Simulation summary

VReTe4 [P-6m2], at 0.5 GPa | rVV10 | a-axis length: 3.670 angstrom | c-axis lattice parameter: 13.54 angstrom | density: 7.859 g/cc | avg. NN distance rNN: 2.735 angstrom
Cr₂F₅ [C2/c] | DFT (PBEsol) | a-axis length: 7.887 angstrom | cell parameter along the b axis: 7.375 angstrom | c-axis lattice parameter: 7.087 angstrom | density: 3.742 g/cc | avg. NN distance rNN: 1.914 angstrom | cell angle beta (conventional cell): 121.1 ° [experimental value: a = 7.773, b = 7.54, c = 7.44 Å (single crystal, 295 K, single-crystal diffraction, on the paper's own axes)]
Cr₂PBr₂I [Pmm2] | rev-vdW-DF2 | a-axis length: 3.658 angstrom | cell parameter along the b axis: 5.363 angstrom | c-axis lattice parameter: 7.466 angstrom | density: 4.780 g/cc | avg. NN distance rNN: 2.492 angstrom | minimum distance from P to its nearest neighbors: 2.336 angstrom
BiPb₂SbO₆ [P4/mmm], pressure: 4 GPa | DFT (PBE) | a-axis length: 5.983 angstrom | c-axis lattice parameter: 4.301 angstrom | density: 9.072 g/cc | avg. NN distance rNN: 2.225 angstrom | average distance from the Bi site to its 6 nearest neighbors: 2.228 angstrom
MgGeSn₄O₆ [P4mm], pressure: 3 GPa | rev-vdW-DF2 | a-axis length: 3.820 angstrom | c-axis lattice parameter: 12.77 angstrom | density: 5.951 g/cc | avg. NN distance rNN: 2.136 angstrom | minimum distance from O to its nearest neighbors: 1.967 angstrom | longest O–neighbour distance in the first coordination sphere: 2.248 angstrom
Cu2WS2Se2 [Fmm2], at 6 GPa | PBE+D3(BJ) | a-axis length: 7.488 angstrom | cell parameter along the b axis: 7.618 angstrom | c-axis lattice parameter: 9.289 angstrom | density: 6.681 g/cc | avg. NN distance rNN: 2.281 angstrom | minimum distance from Se to its nearest neighbors: 2.362 angstrom
Ba₂PbSnO₆ [P4/mmm], -0.5% uniaxial deformation along [110] | r2SCAN meta-GGA | a-axis length: 5.951 angstrom | c-axis lattice parameter: 4.220 angstrom | density: 7.740 g/cc | avg. NN distance rNN: 2.253 angstrom | minimum distance from Sn to its nearest neighbors: 2.046 angstrom | longest Sn–neighbour distance in the first coordination sphere: 2.110 angstrom
VSiC₂ [P6₃mc] | r2SCAN meta-GGA | a-axis length: 3.099 angstrom | c-axis lattice parameter: 10.51 angstrom | density: 3.917 g/cc | avg. NN distance rNN: 1.905 angstrom | minimum distance from Si to its nearest neighbors: 1.880 angstrom | longest Si–neighbour distance in the first coordination sphere: 1.922 angstrom
Ge₂As₂Te₅ [P-3m1], pressure: 1 GPa | rev-vdW-DF2 | a-axis length: 4.128 angstrom | c-axis lattice parameter: 16.46 angstrom | density: 6.378 g/cc | avg. NN distance rNN: 2.903 angstrom | minimum distance from Ge to its nearest neighbors: 2.942 angstrom | longest Ge–neighbour distance in the first coordination sphere: 2.966 angstrom [experimental value: Ge2As2Te5 (trigonal, P-3m1) at ambient pressure: a = 4.084, c = 17.01 Å, density = 6.3 g/cm³ (X-ray density)]
ordered Cd₀.₅Mg₀.₅Te [P3m1], biaxially strained by -0.8% in the (0001) plane | DFT (PBEsol) | a-axis length: 4.539 angstrom | c-axis lattice parameter: 7.513 angstrom | density: 4.855 g/cc | avg. NN distance rNN: 2.787 angstrom | minimum distance from Mg to its nearest neighbors: 2.776 angstrom | longest Mg–neighbour distance in the first coordination sphere: 2.795 angstrom
MnAl₂Te₄ [Fmm2] | DFT (PBEsol) | a-axis length: 8.311 angstrom | cell parameter along the b axis: 8.331 angstrom | c-axis lattice parameter: 12.19 angstrom | density: 4.875 g/cc | avg. NN distance rNN: 2.645 angstrom | minimum distance from Te to its nearest neighbors: 2.640 angstrom
Ti3MoIrCu5 [Amm2], at 8 GPa | r2SCAN meta-GGA | a-axis length: 4.331 angstrom | cell parameter along the b axis: 4.301 angstrom | c-axis lattice parameter: 14.14 angstrom | density: 9.450 g/cc | avg. NN distance rNN: 2.536 angstrom | average distance from the Mo site to its 14 nearest neighbors: 2.778 angstrom
white tin (Sn) | DFT (PBEsol) | a-axis length: 5.827 angstrom | c-axis lattice parameter: 3.161 angstrom | density: 7.346 g/cc | avg. NN distance rNN: 3.019 angstrom [experimental value: a = 5.83, c = 3.18 Å (bct, 293 K), density = 7.265 g/cm³ (β, tetragonal, 293 K)]
Ni₃Fe [R-3m] | DFT (PBEsol) | a-axis length: 2.461 angstrom | c-axis lattice parameter: 24.18 angstrom | density: 9.111 g/cc | avg. NN distance rNN: 2.461 angstrom | minimum distance from Fe to its nearest neighbors: 2.461 angstrom | longest Fe–neighbour distance in the first coordination sphere: 2.464 angstrom
delafossite AgNiO₂ [R-3m] | DFT (PBE) | a-axis length: 2.961 angstrom | c-axis lattice parameter: 18.49 angstrom | density: 7.045 g/cc | avg. NN distance rNN: 2.002 angstrom | minimum distance from Ni to its nearest neighbors: 1.965 angstrom | longest Ni–neighbour distance in the first coordination sphere: 1.965 angstrom [experimental value: a = 2.939, c = 18.37 Å (diffraction)]
Pd₃Nb₂Se₈ [Pbam], -3.6% uniaxial deformation along [100] | DFT (PBEsol) | a-axis length: 10.34 angstrom | cell parameter along the b axis: 15.20 angstrom | c-axis lattice parameter: 3.555 angstrom | density: 6.760 g/cc | avg. NN distance rNN: 2.467 angstrom | minimum distance from Se to its nearest neighbors: 2.418 angstrom
Ga2AlP2Sb [P3m1] | DFT (PBE) | a-axis length: 4.054 angstrom | c-axis lattice parameter: 9.995 angstrom | density: 4.088 g/cc | avg. NN distance rNN: 2.430 angstrom
Ba3Sn2Te7 [I4/mmm], at 2 GPa | DFT (PBEsol) | a-axis length: 5.446 angstrom | c-axis lattice parameter: 27.73 angstrom | density: 6.229 g/cc | avg. NN distance rNN: 2.976 angstrom
Li₂ZnVO₄ [P-6m2] | DFT (PBE) | a-axis length: 3.397 angstrom | c-axis lattice parameter: 8.326 angstrom | density: 3.875 g/cc | avg. NN distance rNN: 1.907 angstrom
B2 IrAl [Pm-3m] | DFT-LDA | a-axis length: 2.978 angstrom | density: 13.78 g/cc | avg. NN distance rNN: 2.579 angstrom | minimum distance from Ir to its nearest neighbors: 2.579 angstrom | longest Ir–neighbour distance in the first coordination sphere: 2.579 angstrom [experimental value: a = 2.983 Å (powder), density = 13.709 g/cm³ (X-ray)]
TiMo₃N₄ [P-6m2], biaxially strained by +2% in the (11-20) plane | r2SCAN meta-GGA | a-axis length: 2.883 angstrom | c-axis lattice parameter: 11.55 angstrom | density: 7.950 g/cc | avg. NN distance rNN: 2.153 angstrom | minimum distance from N to its nearest neighbors: 2.129 angstrom | longest N–neighbour distance in the first coordination sphere: 2.294 angstrom
eulytine (Bi₄Si₃O₁₂) | DFT (PBEsol) | a-axis length: 10.28 angstrom | density: 6.805 g/cc | avg. NN distance rNN: 1.757 angstrom | minimum distance from Bi to its nearest neighbors: 2.193 angstrom | longest Bi–neighbour distance in the first coordination sphere: 2.193 angstrom [experimental value: a = 10.294 Å (eulytite), density = 6.76 g/cm³ (eulytite, X-ray density)]
AlInN2 [R-3m], +0.75% uniaxial strain along [0001] | DFT-LDA | a-axis length: 3.049 angstrom | c-axis lattice parameter: 15.28 angstrom | density: 6.875 g/cc | avg. NN distance rNN: 2.127 angstrom | minimum distance from Al to its nearest neighbors: 2.078 angstrom | longest Al–neighbour distance in the first coordination sphere: 2.078 angstrom
AlBNSb [Cm], -0.75% uniaxial deformation along [010] | r2SCAN meta-GGA | a-axis length: 16.80 angstrom | cell parameter along the b axis: 3.097 angstrom | c-axis lattice parameter: 4.862 angstrom | density: 4.580 g/cc | avg. NN distance rNN: 1.864 angstrom | minimum distance from Sb to its nearest neighbors: 2.230 angstrom